Computed values

## MnGe$_{2}$SeTe$_{2}$ [Immm]
r2SCAN results
remark: not the ground state
magnetization M: 0.8 μ_B/atom

## Zn$_{5}$CuO$_{6}$ [P3m1]
LAK results
magnetization M: 0.1 μ_B/atom

## Cr4Zn2CP [P-3m1]
PBEsol results
remark: doubtful
magnetization M: 0.0 μ_B/atom

## Cu$_{2}$RhFe [P4/mmm]
r2SCAN+SOC results
magnetization M: 1.0 μ_B/atom

## chromous sulfide [P6$_{3}$/mmc], biaxially strained by +1.2% in the (0001) plane
PBEsol+SOC results
magnetization M: 0.0 μ_B/atom

## Ni$_{3}$PtFe$_{3}$Mn [Imm2], biaxially strained by +0.5% in the (001) plane
PBEsol results
magnetization M: 1.6 μ_B/atom

## digadolinium carbide [R$\bar{3}$m]
PBEsol+SOC results
magnetization M: 5.1 μ_B/atom
measured: saturation moment per atom 5.2 μB (anti-CdCl2-type layered rhombohedral, single crystal, 2 K, vibrating sample magnetometry)

## Ni$_{5}$Pt$_{3}$ [I$\bar{4}$m2], at the lattice parameters of Pt$_{3}$Pd$_{5}$
BEEF-vdW results
magnetization M: 0.6 μ_B/atom

## VCa$_{6}$SO$_{7}$ [F$\bar{4}$3m]
r2SCAN results
magnetization M: 0.1 μ_B/atom

## lithium nitridoferrate(II) [Immm]
SOGGA results
remark: doubtful: this method may have relaxed the cell to another structure than the given one
magnetization M: 0.2 μ_B/atom

## Co$_{2}$PdRu$_{2}$Mn [P4mm]
HSE06 results
remark: not the ground state
magnetization M: 1.9 μ_B/atom

## MnTiF6 [Fm-3m], -1.5% biaxial strain in the (111) plane, other dimensions held
r2SCAN results
magnetization M: 0.6 μ_B/atom

## CsMnC3N3 [Fm-3m], -0.75% uniaxial strain along [111]
PBEsol results
magnetization M: 0.1 μ_B/atom

## LaMg$_{2}$Nd [Fm$\bar{3}$m]
LDA results
remark: not the ground state
magnetization M: 1.0 μ_B/atom

## tetragonal bismuth iron oxide, +3% uniaxial deformation along [100], cell otherwise fixed
HSE06 results
magnetization M: 0.0 μ_B/atom
measured: BiFeO3 (perovskite): saturation moment per atom 0.01 μB (in a saturating field, 5 K, weak ferromagnetism of canted antiferromagnet, epitaxial film, SQUID magnetometry)

## CoGaGe [P4/nmm], -2.4% biaxial strain in the (001) plane
PBEsol results
magnetization M: 0.1 μ_B/atom